Simulation summary

MACE-MPA-0 (machine-learned potential) gives SnSi₃O₈ (P3m1) (remark: without LO-TO splitting) a highest zone-center phonon frequency of 1193 cm⁻¹.
MACE-MPA-0 (machine-learned potential) predicts that ZnSnS₂ (Pm) has a volume of 24.2 Å³ per atom.
r2SCAN+D4 predicts that mixed-valence perovskite CsAuI₃ has a theoretical band gap of 0.81 eV. In the lab, it shows a band gap of 1.06 eV (powder, optical absorption edge).
PBEsol gives HfTiGeSi₃ (C2) a shortest distance from Ge to its first shell of neighbours of 2.591 Å and a longest distance from Ge to its first shell of neighbours of 3.312 Å.
PBE+D3(BJ) predicts that VSe₂ (P3̄m1) (remark: not the ground state) has a volume of 18.8 Å³ per atom.
PET-OMAD-S+D3(BJ) (machine-learned potential) gives Cu₄OS (P4̄3m) (+2% axial strain along [111] at fixed cross-section) an energy relative to the unstrained cell of 1.727 meV/atom and a uniaxial stress, positive in tension of 1.613 GPa.
vdW-DF-cx gives Lu2Bi2AsCl (P3m1) a density of states within about 0.4 eV of the Fermi level of 0.661 states/eV per atom.
PBE gives Mg2Ni3P (R-3m) a formation energy of -0.49 eV per atom.
PBEsol predicts that alpha-Cr₂O₃ has a largest spin moment on one atom of 2.522 μB. Experiment gives it an ordered moment of 2.76 μB (corundum, for Cr, extrapolated to 0 K).
rigid-ion Morse (force field) predicts that TiSn₂Si₃O₁₂ (P2) (+2% biaxial strain parallel to (100)) has an energy relative to the unstrained cell of 1.760 meV/atom and a mean in-plane stress, positive in tension of 0.851 GPa.
MACE-MPA-0 (machine-learned potential) gives Ru₃Ag (Cmmm) a formation energy of 0.53 eV per atom.
PBEsol predicts that CrMoNi6 (Pmm2) has a density of states within about 0.2 eV of the Fermi level of 1.066 states/eV per atom, a spin polarisation near the Fermi level of 23.96 % and a largest spin moment on one atom of 1.516 μB.
PBE gives HfVN₂ (P4/mmm) (remark: not the ground state) a volume of 10.5 Å³ per atom.
MACE-MPA-0 (machine-learned potential) gives MnTe (P63/mmc) (+1% uniaxial strain along [11-20]) (remark: not the ground state) an energy relative to the unstrained cell of 0.328 meV/atom and a uniaxial stress, positive in tension of 0.438 GPa.
SevenNet-l3i5 (machine-learned potential) gives CoPt (Pm3̄m) (remark: doubtful: the cell is unstable against strain in DFT) an elastic constant C11 of 153.1 GPa, an elastic constant C12 of 234.0 GPa and an elastic constant C44 of 152.9 GPa.
PBEsol predicts that InAlPAs (Cc) has a volume of 24.0 Å³ per atom.
PBE gives HfTiO₄ (Cm) (-2% axial strain in the [010] direction) a lattice constant a of 12.99 Å, a lattice constant b of 3.817 Å, a lattice constant c of 6.854 Å, a density of 5.959 g/cm³, a mean distance to the nearest neighbour of 1.909 Å and a shortest distance from O to its first shell of neighbours of 1.738 Å. As measured, unstrained HfTiO4 (Pbcn) has a density of 7.21 g/cm³.
PBEsol predicts that Li2Cd2NP (R3m) (+1.5% shear strain between [0001] and [11-20]) has a mean distance to the nearest neighbour of 2.321 Å, a shortest distance from Cd to its first shell of neighbours of 2.300 Å and a longest distance from Cd to its first shell of neighbours of 2.810 Å.
LDA gives tetragonal TiH₂ (-1% biaxial strain parallel to (110)) a volume of 6.8 Å³ per atom. Measurements on unstrained TiH2 (I4/mmm) find a volume of 7.25 Å³/atom (diffraction).
PET-OMAD-S+D3(BJ) (machine-learned potential) predicts that GeSc2SeTe3 (Imm2) (+1.5% uniaxial strain along [010]) has an energy relative to the unstrained cell of 2.755 meV/atom and a uniaxial stress, positive in tension of 2.236 GPa.
HSEsol gives La₂Y₂Lu₂O₉ (P3m1) (+1.2% axial strain in the [0001] direction) a theoretical smallest direct gap of 5.253 eV.
PBE predicts that PdNi9Al2 (P4/mmm) (-3% biaxial strain in the (001) plane) (remark: doubtful) has a net magnetic moment of 0.23 μB per atom.
RPBE predicts that SiC (P6̄m2) has a density of states within about 0.2 eV of the Fermi level of 0.288 states/eV per atom, a mean Fermi velocity of 10.86 10⁵ m/s and an energy relative to the Cm structure of 567.3 meV/atom.
HSE06@PBE predicts that K2PdCl4 (P4/mmm) has a theoretical band gap of 2.99 eV. In experiments on it, the optical gap is 1.83 eV (single crystal, 8 K, optical absorption).
PBE predicts that Sn₃GeO₈ (Immm) has a lattice constant a of 6.320 Å, a lattice constant b of 6.714 Å, a lattice constant c of 6.732 Å, a density of 6.473 g/cm³ and a mean distance to the nearest neighbour of 1.992 Å.
LDA predicts that TaVF (Cm) (+3% biaxial strain parallel to (001)) has a volume of 13.4 Å³ per atom.
PBEsol predicts that NaY2FeO6 (R-3) (+1.5% uniaxial strain along [0001]) has a net magnetic moment of 0.30 μB per atom.
PBEsol gives K₃Sb₂Cl₉ (P321) (-3% biaxial strain parallel to (0001)) a theoretical smallest direct gap of 2.520 eV.
MACE-MPA-0 (machine-learned potential) gives TiTa₅Ru₆ (P2/m) a lowest optical phonon at the zone centre (negative if imaginary) of -72.50 cm⁻¹.
GFN1-xTB (tight binding) predicts that Bi₂Se (P3̄m1) (remark: doubtful: it relaxed to a cell whose proportions differ from the given one's by over 8%) has a volume of 28.5 Å³ per atom.
MACE-MPA-0+D3(BJ) (machine-learned potential) gives LaLuO₃ (P2₁/m) a formation energy of -3.75 eV per atom.
PBEsol+D3(BJ) predicts that a sheet of Bi2Te3 has an ionization potential of 5.31 eV.